cubic perovskite SrNbO3 in Pm-3m; r²SCAN; mass per unit volume: 5.760 g cm⁻³; nearest-neighbor distance averaged over all atoms: 2.187 Å; a-axis lattice constant: 4.039 Å; average Nb-site bond length (6 nearest neighbors): 2.019 Å; vs lab value: a = 4.02 Å (cubic perovskite)
Ta₅Ag₃ in C2/m; r²SCAN; mass per unit volume: 14.35 g cm⁻³; nearest-neighbor distance averaged over all atoms: 2.697 Å; a-axis lattice constant: 10.16 Å; b-axis length: 4.705 Å; c-axis lattice parameter: 6.450 Å; ∠(a, c) of the conventional cell: 112.8 degrees
LaMgPO in R-3m; r²SCAN; mass per unit volume: 4.408 g cm⁻³; nearest-neighbor distance averaged over all atoms: 2.447 Å; a-axis lattice constant: 4.156 Å; c-axis lattice parameter: 31.77 Å; average Mg-site bond length (4 nearest neighbors): 2.554 Å
Hf₂ZrNbO₈ in C2/m; r²SCAN; mass per unit volume: 7.468 g cm⁻³; nearest-neighbor distance averaged over all atoms: 2.057 Å; a-axis lattice constant: 9.688 Å; b-axis length: 6.365 Å; c-axis lattice parameter: 4.825 Å; ∠(a, c) of the conventional cell: 90.43 degrees
CaMgMn₄O₁₀ in Amm2; r²SCAN (remark: not the ground state); mass per unit volume: 3.567 g cm⁻³; nearest-neighbor distance averaged over all atoms: 1.797 Å; a-axis lattice constant: 11.26 Å; b-axis length: 3.662 Å; c-axis lattice parameter: 10.03 Å; average Mn-site bond length (first coordination sphere): 1.659 Å
LaGe in P6₃/mmc, wurtzite input cell; r²SCAN; mass per unit volume: 4.676 g cm⁻³; nearest-neighbor distance averaged over all atoms: 3.000 Å; a-axis lattice constant: 5.378 Å; c-axis lattice parameter: 6.000 Å; shortest interatomic distance involving La: 3.000 Å
LiO in F-43m; r²SCAN; mass per unit volume: 1.829 g cm⁻³; nearest-neighbor distance averaged over all atoms: 1.891 Å; a-axis lattice constant: 4.367 Å; shortest interatomic distance involving Li: 1.891 Å; vs lab value: LiO (hexagonal, P63/mmc): density 2.31 g/cm³ (298 K)
Pt₂GeSn in Amm2; r²SCAN; mass per unit volume: 12.84 g cm⁻³; nearest-neighbor distance averaged over all atoms: 2.657 Å
Sn₂VSe₅S in Cm; r2SCAN+D3(BJ); mass per unit volume: 5.475 g cm⁻³; nearest-neighbor distance averaged over all atoms: 2.568 Å; a-axis lattice constant: 13.77 Å; b-axis length: 3.678 Å; c-axis lattice parameter: 8.832 Å; ∠(a, c) of the conventional cell: 104.1 degrees
La₃InN₂ in P6₃/mmc; r²SCAN; mass per unit volume: 6.617 g cm⁻³; nearest-neighbor distance averaged over all atoms: 2.731 Å; a-axis lattice constant: 3.739 Å; c-axis lattice parameter: 23.20 Å; average La-site bond length (first coordination sphere): 2.615 Å
SrMgNi₄Sn₂ in R-3m; r²SCAN; mass per unit volume: 6.842 g cm⁻³; nearest-neighbor distance averaged over all atoms: 2.588 Å; a-axis lattice constant: 4.289 Å; c-axis lattice parameter: 26.70 Å; average Ni-site bond length (first coordination sphere): 2.733 Å
ZrMnPt₂ in Pmmm; PBEsol (remark: not the ground state); mass per unit volume: 14.44 g cm⁻³; nearest-neighbor distance averaged over all atoms: 2.786 Å; a-axis lattice constant: 3.912 Å; b-axis length: 3.967 Å; c-axis lattice parameter: 3.975 Å; average Pt-site bond length (12 nearest neighbors): 2.794 Å
CsYS2 in P63/mmc; PBEsol; mass per unit volume: 4.259 g cm⁻³; nearest-neighbor distance averaged over all atoms: 2.914 Å; a-axis lattice constant: 4.034 Å; average Y-site bond length (6 nearest neighbors): 2.748 Å
Pd2VMo2Se10 in P-3m1; rVV10; mass per unit volume: 6.414 g cm⁻³; nearest-neighbor distance averaged over all atoms: 2.569 Å; a-axis lattice constant: 3.570 Å; c-axis lattice parameter: 29.21 Å; average Pd-site bond length (6 nearest neighbors): 2.535 Å
HgZn₄S₂Te₃ in Cm; HSE06; mass per unit volume: 5.758 g cm⁻³; nearest-neighbor distance averaged over all atoms: 2.460 Å; a-axis lattice constant: 13.89 Å; b-axis length: 4.215 Å; c-axis lattice parameter: 10.26 Å; ∠(a, c) of the conventional cell: 119.2 degrees
PbCO₃ in Pmmn; HSE06; mass per unit volume: 6.804 g cm⁻³; nearest-neighbor distance averaged over all atoms: 1.531 Å; a-axis lattice constant: 5.317 Å; b-axis length: 5.262 Å; c-axis lattice parameter: 4.661 Å; average Pb-site bond length (16 nearest neighbors): 2.953 Å; vs lab value: PbCO3 (cerussite, Pnma): density 6.582 g/cm³ (X-ray density)
ZrMnO₄ in P2₁/c; r²SCAN; mass per unit volume: 5.307 g cm⁻³; nearest-neighbor distance averaged over all atoms: 1.923 Å; a-axis lattice constant: 5.504 Å; b-axis length: 4.674 Å; c-axis lattice parameter: 5.503 Å; ∠(a, c) of the conventional cell: 111.7 degrees
Mg2Zn2S3Te in R3m; PBEsol; mass per unit volume: 3.628 g cm⁻³; nearest-neighbor distance averaged over all atoms: 2.405 Å; a-axis lattice constant: 3.996 Å; c-axis lattice parameter: 40.04 Å; average Zn-site bond length (4 nearest neighbors): 2.384 Å
Sr3MnFeO7 in Cmmm; r²SCAN; mass per unit volume: 5.500 g cm⁻³; nearest-neighbor distance averaged over all atoms: 2.077 Å; a-axis lattice constant: 5.415 Å; b-axis length: 20.00 Å; c-axis lattice parameter: 5.416 Å
HfTiPd₄ in Pmma; PBEsol; mass per unit volume: 11.53 g cm⁻³; nearest-neighbor distance averaged over all atoms: 2.708 Å; a-axis lattice constant: 7.002 Å; b-axis length: 8.575 Å; c-axis lattice parameter: 6.255 Å
Cs₂PbCl₄ in C2/m; PBEsol; mass per unit volume: 4.291 g cm⁻³; nearest-neighbor distance averaged over all atoms: 3.040 Å; a-axis lattice constant: 13.21 Å; b-axis length: 4.395 Å; c-axis lattice parameter: 8.996 Å; ∠(a, c) of the conventional cell: 114.4 degrees
MgHg₃SeSTe₂ in Cm; HSE06; mass per unit volume: 6.752 g cm⁻³; nearest-neighbor distance averaged over all atoms: 2.638 Å; b-axis length: 4.436 Å; c-axis lattice parameter: 7.639 Å; ∠(a, c) of the conventional cell: 100.7 degrees; average Hg-site bond length (4 nearest neighbors): 2.745 Å
ZnCdNbN₃ in Cm; r²SCAN; mass per unit volume: 6.189 g cm⁻³; nearest-neighbor distance averaged over all atoms: 1.996 Å; a-axis lattice constant: 5.926 Å; b-axis length: 10.14 Å; c-axis lattice parameter: 11.17 Å; ∠(a, c) of the conventional cell: 90.38 degrees
SrFe₂HfO₆ in P-6m2; PBEsol; mass per unit volume: 5.812 g cm⁻³; nearest-neighbor distance averaged over all atoms: 2.059 Å; a-axis lattice constant: 3.545 Å; c-axis lattice parameter: 12.44 Å; average Fe-site bond length (6 nearest neighbors): 2.229 Å
ZrMo₂O₈ in P-3m1, under 4.5 GPa; rev-vdW-DF2; mass per unit volume: 4.811 g cm⁻³; nearest-neighbor distance averaged over all atoms: 1.793 Å; shortest Mo–X distance (X in the first shell): 1.722 Å; first-shell Mo bond distance (max.): 1.793 Å; volumetric strain: -20.50 %; vs lab value: ZrMo2O8 (monoclinic, C2/c) at ambient pressure: density 4.771 g/cm³ (powder, X-ray density, X-ray diffraction)
Al₅BN₅P in Cm; r²SCAN; mass per unit volume: 3.128 g cm⁻³; nearest-neighbor distance averaged over all atoms: 1.824 Å; a-axis lattice constant: 16.67 Å; b-axis length: 3.169 Å; c-axis lattice parameter: 4.962 Å; ∠(a, c) of the conventional cell: 91.80 degrees
VTe₂ in P6₃mc; r2SCAN+rVV10; mass per unit volume: 6.393 g cm⁻³; nearest-neighbor distance averaged over all atoms: 2.719 Å; a-axis lattice constant: 3.668 Å; c-axis lattice parameter: 13.65 Å; average V-site bond length (6 nearest neighbors): 2.719 Å
Mg₂NiO₄ in Cmmm; HSE06; mass per unit volume: 4.083 g cm⁻³; nearest-neighbor distance averaged over all atoms: 1.927 Å; a-axis lattice constant: 5.923 Å; b-axis length: 8.221 Å; c-axis lattice parameter: 2.861 Å; average Ni-site bond length (6 nearest neighbors): 1.874 Å
zinc-blende TiC in F-43m; r²SCAN; mass per unit volume: 3.776 g cm⁻³; nearest-neighbor distance averaged over all atoms: 2.045 Å; a-axis lattice constant: 4.722 Å; shortest interatomic distance involving Ti: 2.045 Å; vs lab value: TiC (Fm-3m): density 4.99 g/cm³
C₆H₅FN₂ in P-1; r2SCAN+D3(BJ); mass per unit volume: 1.470 g cm⁻³; nearest-neighbor distance averaged over all atoms: 1.124 Å; a-axis lattice constant: 5.962 Å; b-axis length: 6.964 Å; c-axis lattice parameter: 7.780 Å; average F-site bond length (first coordination sphere): 1.021 Å
Sn3MgS4 in Pm-3m; PBEsol; mass per unit volume: 4.716 g cm⁻³; nearest-neighbor distance averaged over all atoms: 2.819 Å; a-axis lattice constant: 5.637 Å; average Mg-site bond length (6 nearest neighbors): 2.819 Å
Pt₇GeSi₆ in P4/mmm; PBEsol; mass per unit volume: 13.12 g cm⁻³; nearest-neighbor distance averaged over all atoms: 2.603 Å; a-axis lattice constant: 3.045 Å; c-axis lattice parameter: 21.94 Å; average Pt-site bond length (first coordination sphere): 2.722 Å